Calculations on GeO<sub>5</sub>SnZn in C2/c with r2SCAN yield a ⟨d<sub>NN</sub>⟩ (Zn site, 5-fold coordination) of 2.110 Å.
Calculations on ZrIr intermetallic in P4/mmm with PET-OMat-S (machine-learned potential) yield a C44 of 45.44 GPa, a VRH Poisson's ratio of 0.426, a v<sub>L</sub> (polycrystal) of 4.082 km/s, a transverse acoustic velocity v<sub>T</sub> in polycrystalline form of 1.461 km/s and a θ<sub>D</sub> from elastic constants of 188.9 K.
Calculations on Cs2UO2Br4 in C2/m with PBEsol (remark: doubtful) yield a direction-averaged hole mass m<sub>h</sub> (harmonic mean) of 2.183 mₑ.
Calculations on Rh<sub>2</sub>CuAl<sub>3</sub> intermetallic in P4/mmm with vdW-DF3-opt1 yield a ΔH<sub>f</sub> of -0.80 eV atom⁻¹.
Calculations on Sc<sub>4</sub>PtNi<sub>2</sub>Ga intermetallic in R-3m with r2SCAN yield a unit-cell parameter a of 4.567 Å, a lattice parameter c of 22.54 Å, a density ρ of 6.877 g/cc and a nearest-neighbor distance averaged over all atoms of 2.763 Å.
Calculations on AsGa<sub>3</sub>In<sub>2</sub>P<sub>4</sub> in Cm with PBEsol yield a ΔH<sub>f</sub> of -0.29 eV atom⁻¹.
Calculations on Fe<sub>5</sub>Al<sub>3</sub> intermetallic in Cmmm (-1.5% uniaxial deformation along [001]) with PBEsol yield a magnetic moment per atom of 0.42 Bohr magnetons per atom.
With SevenNet-l3i5 (machine-learned potential), we obtain for KRuBi<sub>2</sub>O<sub>6</sub> (potassium ruthenium bismuth oxide) in R3 a lowest optical-branch frequency at the BZ center (negative for an imaginary mode) of 50.86 cm-1.
With HSE06, we obtain for Sr<sub>3</sub>RuFe<sub>2</sub>O<sub>9</sub> (strontium ruthenium iron oxide) in P-3m1 ((11-20) plane strained biaxially by -1%) a magnetic moment per atom of 0.80 Bohr magnetons per atom.
With HISS, we obtain for ε-Co in P4<sub>1</sub>32 ((001) plane strained biaxially by -3.6%) a theoretical VBM–CBM gap of 0.00 eV. In experiments on unstrained Co (P63/mmc), the band gap is 0 eV (a metal, no gap).
Calculations on SSbSc in P4/nmm (+3% uniaxial deformation along [001]) with PET-OMat-S (machine-learned potential) yield a strain energy of 7.394 meV per atom and a uniaxial stress σ (positive in tension) of 3.576 GPa.
Calculations on CaZrNb<sub>2</sub>O<sub>8</sub> (calcium zirconium niobium oxide) in I-4m2 (shear strain of +1.5% between the [110] and [001] directions) with PBEsol yield a median ħω of optical transitions of 7.426 eV, a strain energy of 0.239 meV per atom and a stress in shear of 0.376 GPa.
Calculations on Ba<sub>2</sub>ClN in R-3m with PET-OMat-S (machine-learned potential) yield a V/N of 28.7 Å³/atom.
With r2SCAN, we obtain for Ti<sub>7</sub>W<sub>5</sub> intermetallic in Cmmm a V/N of 16.4 Å³/atom.
With PBEsol, we obtain for As<sub>4</sub>Rh<sub>4</sub>SeTe<sub>3</sub> in R3 a direction-averaged hole mass m<sub>h</sub> (harmonic mean) of 0.286 mₑ.
With HSE06, we obtain for Na2UF8 in I4/mmm (+1.2% isotropic strain within the (001) plane) a theoretical minimum direct band gap of 4.886 eV, a direction-averaged hole mass m<sub>h</sub> (harmonic mean) of 4.447 mₑ, a strain energy of 0.487 meV per atom and a ⟨σ<sub>∥</sub>⟩ (tension positive) of 0.390 GPa.
Calculations on C<sub>4</sub>Cl<sub>6</sub>Ge<sub>2</sub>O<sub>4</sub>Ru in P2<sub>1</sub>/c (pressurized to 3 GPa) with r²SCAN+D3(BJ) (remark: doubtful) yield a direction-averaged hole mass m<sub>h</sub> (harmonic mean) of 3.203 mₑ.
Calculations on NaYO<sub>2</sub> (sodium yttrium oxide) in R-3m with MACE-MPA-0 (machine-learned potential) yield a V/N of 14.3 Å³/atom. In experiments on NaYO2 (C2/c), the volume is 13.62 Å³/atom (diffraction).
With mBEEF, we obtain for PbGe<sub>3</sub> (lead germanide) in P-4m2 a V/N of 27.1 Å³/atom.
With HSE06, we obtain for La<sub>2</sub>N<sub>2</sub>Se<sub>2</sub>Sn in I4/mmm a theoretical minimum direct band gap of 1.249 eV.
Calculations on CoIn<sub>8</sub> intermetallic in P-62m ((0001) plane strained biaxially by -1.5%) with r2SCAN yield a unit-cell parameter a of 7.674 Å, a lattice parameter c of 4.084 Å, a density ρ of 7.792 g/cc, a nearest-neighbor distance averaged over all atoms of 2.784 Å, a shortest In–neighbor distance in the first coordination shell of 2.716 Å and a distance from In to its farthest first-shell neighbor of 3.215 Å.
Calculations on Cr<sub>3</sub>Pd intermetallic in Pm-3n with MS-PBEl yield a ΔH<sub>f</sub> of 0.36 eV atom⁻¹.
Calculations on C<sub>6</sub>Pb<sub>2</sub>Si<sub>3</sub>Sn in P1 with PBEsol yield a ΔH<sub>f</sub> of 0.81 eV atom⁻¹.
With SevenNet-0+D3(BJ) (machine-learned potential), we obtain for LiHg<sub>2</sub>TlS<sub>4</sub> (lithium mercury thallium sulfide) in I-42m (remark: without LO-TO splitting) a highest-frequency Γ mode without LO–TO splitting of 358 cm-1.